Calculated properties

formula	symmetry	functional	incompressibility [GPa]	experimental value
Zr16NiAs15	Im-3m	r2SCAN	125	-
Hf4CuGe4	C2/m, No. 12	r2SCAN	144	-
ScRu2Sb	Fm-3m, No. 225	r2SCAN+rVV10	205	-
CaZrAs2	R-3m, No. 166	r2SCAN	77	-
CoMoTeO6	P21212, No. 18	r2SCAN+U+rVV10	71	-
Co4In3Sn	R-3m, No. 166	r2SCAN	136	-
La6Fe9Al5	I4/mcm	r2SCAN	60	-
ZrMnP	Pnma	r2SCAN	159	-
Ca7Rh20B14	Fmmm, No. 69	r2SCAN	196	-
GaBi2Te	P4/mmm, No. 123	r2SCAN+rVV10	50	-
CaMoO3	Pnma, No. 62	r2SCAN+U+rVV10	182	-
Sr8Al11MoO24Se2	P1	r2SCAN	76	-
V5C2	C2/c, No. 15	r2SCAN	264	-
Y2Ag7	Cmcm	r2SCAN	90	-
TaMo5	Cmmm, No. 65	r2SCAN	263	-
Y2Bi2As2Se3	P-3m1	r2SCAN+D4	38	-
MgFeGe	P4/nmm, No. 129	r2SCAN	87	-
Ag8Hg4Ge3NbTe8S8	C2, No. 5	r2SCAN+rVV10	39	-
CrVO4-type InPO4	Cmcm, No. 63	r2SCAN+rVV10	104	bulk modulus = 97 GPa (powder, synchrotron XRD in a diamond anvil cell)
Zr2Co2In	P4/mbm, No. 127	r2SCAN	123	-
Pr2Au5Zn5	Pmmm	r2SCAN+rVV10	113	-
Zn3Ni3(AsO4)4	P21/c, No. 14	r2SCAN+U	76	-
GaTaO4	C2/m	r2SCAN	198	-
Sr3RhSn3	C2/m, No. 12	r2SCAN	44	-
Mg2Rh3Zn	Cmmm, No. 65	r2SCAN	146	-
Fe5Co3	Im-3m, No. 229	r2SCAN	206	-
NaBa3IrO6	R-3c, No. 167	r2SCAN	94	-
Zr3S	P42/n	r2SCAN+rVV10	129	-
LaOsGe3	I4mm, No. 107	r2SCAN	108	-
CaNiGa2	Cmcm, No. 63	r2SCAN	67	-
ScGa2	Cmmm, No. 65	r2SCAN+rVV10	85	-
RuPt2	Immm, No. 71	r2SCAN	269	-